Simulation summary

## skutterudite CoAs3
BEEF-vdW results
volume per atom: 18.0 Å³ per atom
measured: volume = 17.20 Å³/atom (diffraction)

## K (space group Im-3m)
r2SCAN+D4 results
P-wave velocity: 2.47 km s⁻¹
transverse sound velocity: 1.23 km s⁻¹
TD: 91.8 K
measured: longitudinal speed of sound = 2600 m/s (bcc, 293 K), transverse speed of sound = 1230 m/s (bcc), Debye temperature = 100 K (approximate value)